Compound; Symmetry; System; experiment; Theory; Remark; Highest optical phonon frequency at Γ [1/cm]
monoclinic ordered Al0.4Sc0.6N; #12; -; -; HSE; without LO-TO splitting; 758
LaAlSi; P-6m2; on the lattice of LaAlGe; unstrained LaAlSi (body-centered tetragonal, LaPtGe-type, I41md): highest zone-centre phonon = 422 cm⁻¹ (single crystal, 300 K, polarized Raman spectroscopy); HISS; without LO-TO splitting; 415
tetragonal SrMnCoP2 (strontium manganese cobalt phosphide); #119; constrained to the SrMnIrP2 lattice; -; r²SCAN; without LO-TO splitting; 377
cubic intermetallic Mg4LaY; #216; under biaxial strain of -3% in the (110) plane; -; HSE; without LO-TO splitting; 332
CdZn3Se2Te2; Pm; -3.6% biaxial strain in the (010) plane; -; HSE; without LO-TO splitting; 225
tetragonal La2BiSb (lanthanum bismuth antimonide); #123; -; -; HSE; without LO-TO splitting; 124
tetragonal intermetallic LaAg2; #139; -; -; r²SCAN; without LO-TO splitting; 132
rhombohedral vanadium disulfide (VS2); #166; under biaxial strain of -0.8% in the (0001) plane; unstrained VS2 (P-3m1): highest zone-centre phonon = 390 cm⁻¹ (powder, 5 K, far-infrared absorption in a CsI pellet); rVV10; without LO-TO splitting; 416
tetragonal YNi2Si2 (yttrium nickel silicide); #139; -; -; PET-OMAD-S (machine-learned potential); without LO-TO splitting; 384
monoclinic ordered CdS0.75Te0.25; #8; uniaxial strain ∥ [100]: -1.5%; -; r²SCAN; without LO-TO splitting; 280
orthorhombic ordered Cd0.25Hg0.75S0.75Te0.25; #31; -; -; Stillinger-Weber (force field); without LO-TO splitting; 353
cubic ordered Mn3In0.5Ga0.5C; #225; uniaxial strain ∥ [001]: -1%; -; PET-OMat-S (machine-learned potential); without LO-TO splitting; 681
orthorhombic IrCoGeSi; #31; -; -; GGA-PBEsol; without LO-TO splitting; 460
LaAlIn2O6; R-3; -; -; r2SCAN+D3(BJ)-ATM; without LO-TO splitting; 614
tetragonal intermetallic SrMg2Sn2; #139; uniaxial strain ∥ [110]: +1.2%; -; GGA-PBEsol; without LO-TO splitting; 246
tetragonal V3HfCN3; #107; -; -; MACE-MPA-0 (machine-learned potential); without LO-TO splitting; 654
orthorhombic HgSnSe (mercury tin selenide); #67; under biaxial strain of +1% in the (001) plane; -; LDA; without LO-TO splitting; 137
trigonal CsNaPH; #156; at p = 1 GPa; -; GGA-PBEsol; without LO-TO splitting; 2162
rhombohedral V2GaC (vanadium gallium carbide); #160; -; -; MACE-MPA-0 (machine-learned potential); without LO-TO splitting; 524
tetragonal intermetallic ZrTiPd; #129; under biaxial strain of +0.8% in the (001) plane; -; MACE-MPA-0 (machine-learned potential); without LO-TO splitting; 267
orthorhombic ordered Sr0.5Ca0.5Rh2Sn2; #65; -; -; r²SCAN; without LO-TO splitting; 228
tetragonal Li2ZnGeTe4; #121; -; -; MACE-MPA-0 (machine-learned potential); without LO-TO splitting; 322
BeO; P42/mnm; -; BeO (bromellite, P63mc): highest zone-centre phonon = 1097 cm⁻¹ (Raman); PET-OMAD-S (machine-learned potential); without LO-TO splitting; 962
tetragonal intermetallic MoNi2Ga; #123; -; -; HSE; without LO-TO splitting; 248
cubic intermetallic LuCu4In; #216; under biaxial strain of +1.2% in the (001) plane; -; r²SCAN; without LO-TO splitting; 273
hexagonal YGe2 (yttrium germanide); #191; -; -; r²SCAN; without LO-TO splitting; 200
orthorhombic intermetallic Ca2RhCuGa; #44; at p = 1.5 GPa; -; GGA-PBEsol; without LO-TO splitting; 240
BiSbO3; Pna21; +1.5% uniaxial strain along [100]; -; r²SCAN; without LO-TO splitting; 668
hexagonal SrAuSb (strontium gold antimonide); #194; -; -; r²SCAN; without LO-TO splitting; 148
cubic Rb3PTe4; #217; -; -; GGA-PBEsol; without LO-TO splitting; 330
orthorhombic intermetallic NiCuAl; #74; -; -; GGA-PBEsol; without LO-TO splitting; 567
orthorhombic Au2ZnSiS4; #31; under biaxial strain of -3.6% in the (001) plane; -; HSE; without LO-TO splitting; 531